H6 Ni2 Ti1 Zr1 [Amm2] by r2SCAN+rVV10 -> width of the hyperbolic range of photon energy 0.00 eV, chroma C* 2, lightness L* 73, redness a* 0.00, yellowness b* 2, least plasma energy over polarisations 3.25 eV
Cs1 K1 O1 [P4/nmm] by the Bethe-Salpeter equation (on r2SCAN's bands) -> binding energy of the lowest singlet exciton by the Bethe-Salpeter equation 0.566 eV, height of the first bright exciton above the lowest singlet 0.000 meV, separation of the lowest singlet from the first that isn't dark 0.000 meV, total oscillator strength of the first bright exciton 0.19 per nm³, best-polarised oscillator strength of the first bright exciton 0.3 per nm³, height of the lowest singlet exciton above the lowest triplet 13.5 meV
O1 Os1 P1 Tb1 [P4/nmm] by PBEsol, quasi-harmonic to first order -> mean linear thermal expansion from 300 to 1000 K by PBEsol 7.7 10⁻⁶/K, mean linear thermal expansion at 300 K by PBEsol 7.1 10⁻⁶/K, mean Grüneisen parameter at 300 K by PBEsol 1.11
Ge1 K2 Se4 Zn1 [I-4] by r2SCAN+rVV10 -> formation energy -0.95 eV/atom
Al1 Cu1 Y1 [P-62m] by DFT (r2SCAN) -> density 5.22 g/cm³, energy above competing phases -49 meV/atom, cohesive energy 4.35 eV/atom, states at Fermi level 0.60 per eV per atom
Cl13 Li4 Na3 Zn3 [P63] by DFT-PBEsol -> density 2.32 g/cm³
B1 Co4 Y1 [P6/mmm] by DFT-PBE -> formation energy -0.30 eV/atom
Ba1 H4 Pt1 [P21/c] by r2SCAN+rVV10 -> formation energy -0.64 eV/atom
3R-AgRhO2 by hybrid DFT (HSE06) -> computed band gap 2.11 eV; vs measured: band gap 1.7 eV (powder, diffuse reflectance)
B4 Ca1 Co1 [Cmmm] by DFT-PBEsol -> phonon-limited resistivity at 300 K 22.8 μΩ cm
CdZn [Pnma] by DFT (r2SCAN) -> formation energy 0.08 eV/atom
Zr3Ti3PtBi2 [P-62m] by DFT-PBEsol -> resistivity at 300 K of a square wire 8 nm wide 58.2 μΩ cm